Simulation summary

When ilmenite-type MgMnO₃ (element: O, face: (0 0 1)) is calculated with r2SCAN+U, the surface V_O formation energy is 3.10 eV.
When the (111) surface of Sc2PdAg in Fm-3m is calculated with DFT (r2SCAN), the E_vac − E_F is 3.25 eV.
When aluminum-site manganese in ordered Al₂CSe₀.₅S₀.₅ in I4̄ is calculated with the study of a defect in HSE06 (with r2SCAN's lattice and size correction), the HSE06 donor ionization energy is 1.71 eV, the HSE06 defect acceptor level above the VBM is 1.35 eV and the HSE06 trap depth of the deepest defect level, relative to the nearest band edge is 0.94 eV.
When the Cd₂Al₂O₅(112̄0) surface in R3m is calculated with the study of adsorption in HSE06+D4 (starting from r2SCAN's structures) (remark: at this coverage), the H adsorption energy (HSE06+D4) is -0.849 eV.
When CdBeTe₂ in Pna2₁ is calculated with DFT (r2SCAN), the ion-clamped dielectric constant (r²SCAN) is 7.27.
We ran DFT (r2SCAN) on chalcopyrite CdSiAs2 in I-42d and found that its shallow-donor binding energy in the hydrogenic effective-mass approximation is 5.5 meV, its orbit radius of a donor electron in the hydrogenic model is 94.1 Å and its static dielectric constant for point-charge screening is 13.9.
When Sc₈Te in P6̄2m is calculated with r2SCAN+rVV10, the equilibrium crystal shape (ECS) elongation is 1.06, the degree of flatness of the equilibrium particle shape is 1, the proportion of the equilibrium particle surface occupied by the dominant facet type is 24 %, the weighted surface energy of the Wulff shape is 1.409 J/m², the formation energy of a 5-nanometer particle is -0.045 eV/atom and the sphericity of the Wulff shape is 0.98.
When Ga₄SnSb₂Te in I4̄2m is calculated with r2SCAN+rVV10, the equilibrium crystal shape (ECS) elongation is 1.03, the degree of flatness of the equilibrium particle shape is 1, the proportion of the equilibrium particle surface occupied by the dominant facet type is 34 %, the weighted surface energy of the Wulff shape is 0.69 J/m², the formation energy of a 5-nanometer particle is -0.030 eV/atom and the sphericity of the Wulff shape is 0.96.
We ran DFT (r2SCAN) on the Ti₈Si(001) surface in I4/mmm and found that its E_vac − E_F is 3.89 eV.
When zinc blende boron arsenide (start: r²SCAN) is calculated with G₀W₀@r2SCAN, the lowest direct QP gap from one-shot GW starting from r2SCAN is 4.30 eV and the ΔE_g (direct minus fundamental, G0W0 from r²SCAN) is 2.23 eV. Measurements on BAs (F-43m) find a smallest direct gap of 4.12 eV (zinc blende, 300 K, spectroscopic ellipsometry).
We ran r2SCAN+rVV10 on Ag₁₆Sn₇TcSe₁₆S₈ in Pm and found that its ΔE_f is -0.24 eV/atom.
When the Bi₂SeS₂(301) surface in Pnma is calculated with r2SCAN+rVV10, the surface formation energy is 0.38 J/m².
When ordered Mg₀.₂₅Hg₀.₂₅Zn₀.₅S in I4̄2m is calculated with hybrid DFT (HSE06), the calculated direct band gap is 2.72 eV.
When BaRhIn₆ in P4/mmm is calculated with DFT (r2SCAN), the surface energy γ of the lowest-energy face in its most stable termination is 0.68 J/m².
We ran hybrid DFT (HSE06) on Ba3Ga2O6 in I4/mmm and found that its calculated bandgap is 2.46 eV.
When the molybdenum mononitride(101̄0) surface in P6₃/mmc is calculated with DFT-PBEsol, the E_vac − E_F is 4.87 eV. When MoN (phase not stated) is measured, the work function is 5.33 eV (capacitor top electrode material).
We ran DFT (r2SCAN) on the dilute limit of Cl doping in TiMoC₂ in R3̄m and found that its heat of solution of chlorine on the carbon sublattice is 0.49 eV, its enthalpy of solution of Cl substituting for C at the solubility limit is 2.60 eV and its volume change per Cl atom substituting for C is 13.4 Å³.
When the Fe₃Co₄Al(100) surface in P4/mmm is calculated with RPBE, the surface formation energy is 2.10 J/m².
When La₂Mg₃Ag₉ in C222 is calculated with DFT (r2SCAN), the incompressibility is 74 GPa.
We ran DFT (r2SCAN) on the MgAl₂GeN₄(102) surface in I4̄2m and found that its E_vac − E_VBM is 5.13 eV.
When the LiPdCd₃(010) surface in Cmcm is calculated with DFT (r2SCAN), the E_vac − E_F is 3.69 eV.
When the Ca₂SiN₂(110) surface in P4₂/mbc is calculated with DFT (r2SCAN), the surface formation energy is 0.94 J/m².
When ordered Ba₀.₂₅Ca₁.₇₅MgO₃ in P3m1 is calculated with PBE0, the V/N is 12.9 Å³/atom.
When the KSrBiHfO₆(110) surface in F4̄3m is calculated with DFT (r2SCAN), the surface formation energy is 1.25 J/m².